{"compound": "Zn3TeSe2", "space_group": "Cc, No. 9", "system": "Sb at the Se position", "method": "the study of a defect (r2SCAN+rVV10, along one configuration coordinate)", "defect emission linewidth (FWHM) at T = 300 K [eV]": 0.28, "Huang-Rhys factor of the defect": 12.8}
{"compound": "Mg8V5O16", "space_group": "C2/m", "method": "r2SCAN+U", "remark": "the magnetic order is undecided", "magnetic moment [μB per atom]": 0.0}
{"compound": "Cr2UO6", "space_group": "P-31m, No. 162", "method": "r2SCAN", "magnetic moment [μB per atom]": 0.0}
{"compound": "La3AgSiS7", "space_group": "P63", "lab value": "volume = 22.67 Å³/atom (293 K, diffraction)", "method": "r2SCAN+rVV10", "atomic volume [Å³/atom]": 23}
{"compound": "L10 NiCu", "space_group": "P4/mmm", "lab value": "Cu0.5Ni0.5 (alloy, Fm-3m): Young's modulus = 200 GPa (film, homogeneous annealed foil, (111) texture, in-plane, microtensile test)", "method": "r2SCAN", "shear modulus [GPa]": 71, "Young's modulus [GPa]": 189}
{"compound": "YZrN2", "space_group": "R-3m, No. 166", "system": "interstitial B atom", "method": "r2SCAN", "change in total magnetic moment of the cell on adding one B atom [μB]": 0.00}
{"compound": "NaV2O4", "space_group": "Pnma, No. 62", "method": "r2SCAN", "shear modulus [GPa]": 87, "Young's modulus [GPa]": 223}
{"compound": "Pb2Te3", "space_group": "C2/c, No. 15", "method": "r2SCAN+rVV10", "mass density [g/cc]": 7.78, "decomposition energy ΔE_d (compound minus competing phases) [meV/atom]": 78, "E_coh per atom [eV per atom]": 3.06}